DFT results

CdHgSn2S4 (space group P3m1) by PW91 (remark: doubtful: it relaxed to a cell whose proportions differ from the given one's by over 8%) -> ΔEf -0.3 eV per atom
4H-GeC (space group P63mc), P63mc (form 2) before relaxation by GFN1-xTB (tight binding) -> aggregate compressional wave velocity VP 7.340 km s⁻¹, isotropic aggregate VS 4.385 km s⁻¹, Debye temperature (elastic) 623.7 K
δ-HfN by RPBE (remark: without LO-TO splitting) -> highest optical phonon frequency at Γ 474 cm-1
Sc2InGaY2N6 (space group C2) by PET-MAD-S 1.6+D3(BJ) (machine-learned potential) -> ΔEf -1.4 eV per atom
cubic perovskite SrTiO3, pressurized to 20 GPa by PBEsol -> computed band gap 2.0 eV [lab value: SrTiO3 (Pm-3m) at ambient pressure: band gap 3.31 eV (powder, diffuse reflectance)]
K2MgMnF6 (space group C2/m) by PBE (remark: doubtful) -> electron effective mass 4.00 m_e
Hf2Nb3N5 (space group R-3m) by PET-MAD-S 1.6 (machine-learned potential) -> second-order elastic constant C44 159.2 GPa, Poisson's ratio νH in the Hill approximation 0.302, aggregate compressional wave velocity VP 5.964 km s⁻¹, isotropic aggregate VS 3.175 km s⁻¹, Debye temperature (elastic) 471.9 K
cubic Laves phase YAl2, lattice fixed to that of LuAl2 by rSCAN -> DOS near EF (about ±0.2 eV) 0.588 states/eV per atom
ilmenite-type MnGeO3 (space group R-3), +1% uniaxial strain along [0001] by PBE -> largest single-site spin moment (m_max) 4.762 μ_B [lab value: unstrained MnGeO3 (R-3): ordered moment 4.6 μB (for Mn, 4.2 K, time-of-flight neutron powder diffraction)]
ScYBiAlO6 (space group R3) by SevenNet-l3i5 (machine-learned potential) -> bulk modulus B0 143 GPa
Cd3H4O5 (space group P-3m1) by rev-vdW-DF2 (remark: without LO-TO splitting) -> highest optical phonon frequency at Γ 3673 cm-1
ScMn6Sn3Si3 (space group P-6m2), +2.4% biaxial strain in the (0001) plane by PET-OMat-S (machine-learned potential) -> volume 16 A^3/atom
BiVS4 (space group P2/m), (100) in-plane biaxial strain of +1% by LDA -> net spin moment 0.0 μ_B/atom
B1 CdS, pressurized to 3 GPa by r2SCAN -> computed band gap 0.6 eV [lab value: CdS (wurtzite, P63mc) at ambient pressure: band gap 2.41 eV (300 K)]
Ba2ZrTiO6 (space group P4/mmm), (100) in-plane biaxial strain of +1% by rigid-ion Morse (force field) -> volume 14 A^3/atom
Hf2CSi (space group Pmmn), at 3 GPa by PBEsol -> DOS near EF (about ±0.2 eV) 0.248 states/eV per atom
Au3In3N2Bi2 (space group P4mm) by PET-MAD-S 1.6 (machine-learned potential) -> ΔEf 0.5 eV per atom
27R-SiC by PBEsol -> computed direct gap Eg,dir 3.074 eV [lab value: SiC (3C, F-43m): smallest direct gap 6.0 eV (298 K)]
ordered Sn0.125Si0.875C (space group P3m1) by HSE06@PBE -> computed band gap 1.8 eV
PbZnTe2 (space group I4/mcm) by SCAN (remark: doubtful: it includes the strain energy of another functional's geometry) -> ΔEf 0.2 eV per atom
ZnSiN2 (space group P3m1) by LDA -> frequency of the lowest Γ-point optical mode (negative values denote imaginary frequencies) 169.6 cm-1
GaY3N4 (space group P3m1) by LDA (remark: doubtful: it relaxed to a cell whose proportions differ from the given one's by over 8%) -> computed direct gap Eg,dir 0.856 eV
HgCdSTe (space group R3m) by Stillinger-Weber (force field) -> bulk modulus B0 51 GPa
PbZnO2 (space group P4mm), uniaxial [110] strain of -1.2% by HSE06@PBE -> computed band gap 2.8 eV
In2BSb3 (space group Imm2), uniaxial [001] strain of -2.4% by PET-MAD-S 1.6 (machine-learned potential) -> volume 28 A^3/atom
TaOs2Al (space group Fm-3m), lattice fixed to that of VOs2Al by PBEsol -> computed band gap 0.0 eV
ordered Hf1.5Zr1.5N2 (space group C2/m), uniaxial [001] strain of +3% by PBE -> DOS near EF (about ±0.2 eV) 0.418 states/eV per atom, strain energy Es 11.89 meV atom⁻¹, σ_uniaxial (tensile > 0) 8.930 GPa
SnGeTe2 (space group Cm), -1% biaxial strain in the (100) plane by PBEsol -> computed band gap 0.2 eV
Ru3Ir (space group Pmm2), (010) in-plane biaxial strain of -0.75% by WC -> DOS near EF (about ±0.2 eV) 0.814 states/eV per atom, average vF 5.812 10⁵ m/s
TiO2 (space group Pnma) by r2SCAN (remark: doubtful: it includes the strain energy of another functional's geometry) -> ΔEf -3.3 eV per atom [lab value: TiO2 (phase not stated): formation enthalpy -944.7 kJ/mol (298 K)]
PbTiO3 (space group P4mm), (100) in-plane biaxial strain of +2.4% by LDA -> volume 12 A^3/atom [lab value: unstrained PbTiO3 (P4mm): volume 12.67 Å³/atom (158 K, diffraction)]
Ga2AsCl (space group Pmn21), (001) in-plane biaxial strain of -1% by HSE06@PBE -> computed band gap 1.6 eV